AuCd-type MoPt / rev-vdW-DF2 / lattice constant a 4.483 Å / lattice constant b 2.738 Å / lattice constant c 4.945 Å; vs measured: a = 4.475, b = 2.729, c = 4.914 Å (on the paper's own axes)
ErAu (No. 221) / HSE06+D3 / lattice constant a 3.488 Å; vs measured: a = 3.527 Å (diffraction)
C15 ScIr2 (Fd-3m) / HSE06 / lattice constant a 7.343 Å; vs measured: a = 7.347 Å (C15)
CaZn2 (No. 74) / optB86b-vdW / lattice constant a 4.517 Å / lattice constant b 7.267 Å / lattice constant c 7.488 Å; vs measured: a = 4.591, b = 7.337, c = 7.667 Å (on the paper's own axes)
GdFeO3 (Pnma) / r²SCAN+U / lattice constant a 5.619 Å / lattice constant b 7.684 Å / lattice constant c 5.348 Å; vs measured: a = 5.598, b = 7.671, c = 5.352 Å (295 K, powder XRD, on the paper's own axes)
LiSrBO3 (P21/c) / r²SCAN0 / lattice constant a 6.462 Å / lattice constant b 6.662 Å / lattice constant c 7.657 Å / cell angle β 122.77 degrees; vs measured: a = 6.476, b = 6.684 Å (diffraction, on the paper's own axes)
α-Pt2Si / PBE / lattice constant a 3.972 Å / lattice constant c 6.009 Å; vs measured: a = 3.933, c = 5.91 Å
Li(H2SeO3)(HSeO3) (No. 7) / revPBE (remark: it relaxed far from the starting structure) / lattice constant a 6.056 Å / lattice constant b 10.851 Å / lattice constant c 8.649 Å / cell angle β 126.83 degrees
LuNiSi3 (Cmmm) / vdW-DF3-opt2 / lattice constant a 3.904 Å / lattice constant b 20.845 Å / lattice constant c 3.896 Å
orthorhombic Ba2YCu3O7 / r²SCANh / lattice constant a 3.829 Å / lattice constant b 3.852 Å / lattice constant c 11.641 Å; vs measured: a = 3.821, b = 3.885, c = 11.676 Å (diffraction, on the paper's own axes)
BaAl4Se7 (No. 7) / PBE0 / lattice constant a 7.687 Å / lattice constant b 6.579 Å / lattice constant c 14.888 Å / cell angle β 120.89 degrees
Li2Pt3B (No. 212) / HSEsol / lattice constant a 6.732 Å; vs measured: a = 6.755 Å
ScCo2 (Fd-3m) / revPBE / lattice constant a 6.950 Å; vs measured: a = 6.89 Å (diffraction)
Zr5Sn3 (No. 193) / rVV10 / lattice constant a 8.577 Å / lattice constant c 5.835 Å; vs measured: a = 8.461, c = 5.777 Å (hexagonal Mn5Si3-type, powder XRD Rietveld refinement)
long-period superstructure ε-Cu3Sn / vdW-DF2 / lattice constant a 5.616 Å / lattice constant b 55.475 Å / lattice constant c 4.371 Å; vs measured: a = 5.52, b = 47.79, c = 4.333 Å (293 K, diffraction, on the paper's own axes)
calciotantite (CaTa4O11) / optB86b-vdW / lattice constant a 6.230 Å / lattice constant c 12.335 Å; vs measured: a = 6.213, c = 12.265 Å (powder, Guinier X-ray diffraction)
cubic Y2O3 (No. 206) / r²SCAN+D3 / lattice constant a 10.583 Å; vs measured: a = 10.6 Å (bixbyite, phase in directionally solidified NiO-Y2O3 eutectic, X-ray diffraction)
rhombohedral BiFeO3 (R3c) / rVV10 / lattice constant a 5.641 Å / lattice constant c 13.928 Å; vs measured: a = 5.588, c = 13.867 Å (trigonal)
Fe2Mo3O8 (No. 186) / HSE06 / lattice constant a 5.743 Å / lattice constant c 10.137 Å; vs measured: a = 5.773, c = 10.054 Å (diffraction)
antifluorite K2Se / vdW-DF3-opt2 / lattice constant a 7.618 Å; vs measured: a = 7.68 Å (fluorite, X-ray diffraction)
ω-WB2 / revTPSS / lattice constant a 2.997 Å / lattice constant c 13.953 Å; vs measured: a = 2.985, c = 13.878 Å (W2B5 type, arc-melted, X-ray powder diffraction)
alpha-BeBr2 / r²SCAN+D4 / lattice constant a 5.584 Å / lattice constant b 10.495 Å / lattice constant c 5.532 Å; vs measured: a = 5.569, b = 10.405, c = 5.543 Å (diffraction, on the paper's own axes)
L12 CoPt3 / revPBE / lattice constant a 3.905 Å; vs measured: a = 3.831 Å (ordered Cu3Au type)
Pb4V2O4(Se2O5)(SeO3)4 (Fdd2) / RPBE (remark: it relaxed far from the starting structure) / lattice constant a 12.715 Å / lattice constant b 29.298 Å / lattice constant c 14.444 Å; vs measured: a = 12.215, b = 25.029 Å (single crystal, 296 K, single-crystal X-ray diffraction, on the paper's own axes)